Compound & Symmetry & Case & Functional & Result & measured \\
\hline
Th4Ge3N2 & #12 & - & r2SCAN+rVV10 & bulk modulus K 75 GPa & - \\
Zr3WN6 & #73 & - & r2SCAN & magnetic moment 0.00 μB per atom & - \\
Zr3S & #86 & (111) slab & r2SCAN & E_surf 1.54 J m⁻² & - \\
Ag2ZnGeTe3Se & #8 & - & r2SCAN+rVV10 & bulk modulus K 50 GPa & - \\
BiPtSe & P213 & - & r2SCAN & magnetic moment 0.00 μB per atom & - \\
Ga7Re(BF4)8 & #1 & - & HSEsol & calculated density 3.05 g/cm3; decomposition energy ΔEd (compound minus competing phases) 156 meV atom⁻¹ & - \\
columbite MgNb2O6 & - & - & HSE06 & formation energy from the elements -2.83 eV per atom & formation enthalpy -2576 kJ/mol (powder, DSC heat of reaction of MgO with Nb2O5) \\
Cu3Ga3Te4Se2 & #5 & Ta-for-Cu substitution & r2SCAN+rVV10, against HSE06's band edges & defect donor level below the conduction band edge 0.49 eV; acceptor level position above Ev 1.17 eV; energy separation between the deepest defect level and the nearest band edge 0.62 eV; defect PL peak position 0.53 eV; classical carrier capture barrier ΔEb 0.45 eV & - \\
PrCo4B & #191 & - & r2SCAN & shear modulus G 70 GPa; Young's modulus of elasticity 182 GPa & - \\
CaMnTi2O6 & #146 & - & r2SCAN+U & theoretical lowest direct bandgap 2.90 eV & - \\
KCu2NbS4 & #40 & - & r2SCAN & theoretical lowest direct bandgap 1.98 eV & - \\
Ta4Nb2C5 & #12 & - & PBEsol & calculated density 12.37 g/cm3; decomposition energy ΔEd (compound minus competing phases) 4 meV atom⁻¹; N(EF) 0.34 per eV per atom & - \\